First-principles data

[HSE06+D3] CH3Cl in Cmc21, at 3 GPa: theoretical direct band gap = 7.512 eV
[PET-MAD-S 1.6 (machine-learned potential)] ScInAl2N4 in P2/m: E_form = -1.2 eV per atom
[MACE-MPA-0 (machine-learned potential)] monoclinic K₃BP₂ in #15: E_form = -0.4 eV per atom
[AM05] rhombohedral ordered CaSe₀.₅Te₀.₅ in #160: theoretical band-gap energy = 1.5 eV
[r2SCAN+SOC] monoclinic AgRhIrCa₂ in #8: density of electronic states g(E) within roughly 0.4 eV on either side of the Fermi level = 0.578 states/eV per atom, energy relative to the composition-weighted average of Ca₂Rh₂Ag and Ca₂Ir₂Ag in their Immm forms = 14.25 meV atom⁻¹
[GFN1-xTB (tight binding)] β-silver cadmium iodide in #121, biaxially strained by +2.4% in the (100) plane, cell otherwise fixed: total energy per atom referenced to zero strain = 2.900 meV atom⁻¹, average in-plane stress (tensile positive) = 0.483 GPa
[optB88-vdW] tetragonal Rb₂Cs₂OBr₂ in #139: bulk modulus B_0 = 20 GPa
[LDA] tetragonal ZnRh₂Co in #123: density of electronic states g(E) within roughly 0.2 eV on either side of the Fermi level = 1.555 states/eV per atom, ⟨v_F⟩ = 2.199 10⁵ m/s, spin polarisation in the vicinity of the Fermi level = -29.19 %, maximum local spin moment = 1.656 Bohr magnetons
[r2SCAN+SOC] InB4P3As2 in I-4m2: density of electronic states g(E) within roughly 0.2 eV on either side of the Fermi level = 0.236 states/eV per atom
[Hartree-Fock] monoclinic ordered Cs₀.₇₅Rb₀.₂₅Br₂ in #8: theoretical band-gap energy = 9.0 eV
[r2SCAN] YNi2Si2 in I4/mmm, -1% biaxial strain in the (110) plane: out-of-plane strain ε_⊥ for the (110) orientation = 0.941 %
[r2SCAN] CaZn2PCl3 in Pm: CBM effective mass = 0.29 m₀
[r2SCAN] orthorhombic Ti₃TaSi₈ in #21: mean atomic volume = 14 Å³/atom
[PET-OMAD-S (machine-learned potential)] cubic BiInY₆O₂ in #225, uniaxially strained by +1% along [110], zero transverse strain: lowest Γ-point phonon frequency excluding acoustic modes (imaginary reported as negative) = 80.54 cm⁻¹
[PBEsol] orthorhombic Sn₃Co₆TiZr₂ in #71: bulk modulus B_0 = 177 GPa
[MS1] Ga4B3P7 in R3m, on the lattice of Ga4B3As7: theoretical band-gap energy = 1.4 eV
[r2SCAN+rVV10] ferroelectric LN, +0.5% equibiaxial strain in (0001): theoretical direct band gap = 4.066 eV [experimental value: unstrained LiNbO3 (R3c): smallest direct gap 3.8 eV (single crystal, optical absorption)]
[PBEsol+DMFT] Ta2CrFe in Fm-3m, +2% biaxial strain in the (001) plane: maximum long-time d-shell magnetic moment in the paramagnetic phase = 0.302 Bohr magnetons, max. d-shell μ_inst = 1.787 Bohr magnetons, effective mass enhancement = 1.331
[HSE12] ZnSiAs2 in R3m, +1% biaxial strain in the (11-20) plane: mean atomic volume = 22 Å³/atom
[rVV10] beta-vanadia, -2.4% equibiaxial strain in (001): theoretical band-gap energy = 1.6 eV [experimental value: unstrained V2O5 (orthorhombic layered (Pmmn)): optical gap 2.3 eV (single crystal, 300 K, transmission EELS)]
[r2SCAN+D3(BJ)-ATM] Mg5SSeTe3 in R3m: E_form = -1.2 eV per atom
[r2SCAN] tetragonal ordered Pd₂Si₀.₂₅Ge₀.₇₅ in #107: E_form = -0.5 eV per atom
[SCAN] tetragonal MnAuCuGeSe₄ in #82 (remark: doubtful: it includes the strain energy of another functional's geometry): energy relative to the composition-weighted average of Cu₂MnGeSe₄ and Au₂MnGeSe₄ in their I4̄2m forms = -1.869 meV atom⁻¹
[r2SCAN] ScO2 in C2/m: mean atomic volume = 11 Å³/atom
[PBEsol] rhombohedral GaMo₂C in #160: density of electronic states g(E) within roughly 0.2 eV on either side of the Fermi level = 0.523 states/eV per atom, ⟨v_F⟩ = 4.555 10⁵ m/s, VRH shear modulus G = 121.2 GPa, isotropic Young's modulus in the Voigt–Reuss–Hill (VRH) scheme = 305.9 GPa, elastic stiffness c11 = 351.9 GPa, elastic stiffness c12 = 107.5 GPa
[HSE06] tetragonal ZnCd₄SeTe₄ in #119, -2.25% equibiaxial strain in (001): mean atomic volume = 32 Å³/atom
[HSE06] In4NAs3 in Pmm2, on the lattice of In4NP3: theoretical band-gap energy = 0.0 eV
[PET-OMAD-S (machine-learned potential)] orthorhombic copper germanide, biaxially strained by +3% in the (010) plane, cell otherwise fixed: lowest Γ-point phonon frequency excluding acoustic modes (imaginary reported as negative) = 73.08 cm⁻¹
[HSE06] tetragonal Hf₂SrRa₂O₇ in #139: ρ = 8.714 g cm⁻³, mean nearest-neighbour distance = 2.271 Å, lattice constant a = 4.167 Å, c-axis length = 22.14 Å, average nearest-neighbor distance at the 9-coordinate Ra site = 2.931 Å
[LDA] tetragonal Al₄Ge in #87: E_form = 0.1 eV per atom
[optPBE-vdW] tetragonal HfSr₂S₄ in #139: lowest Γ-point phonon frequency excluding acoustic modes (imaginary reported as negative) = -49.59 cm⁻¹
[r2SCAN] tetragonal cesium monoxide in #136: mean atomic volume = 36 Å³/atom [experimental value: Cs2O (R-3m): volume 33.10 Å³/atom (diffraction)]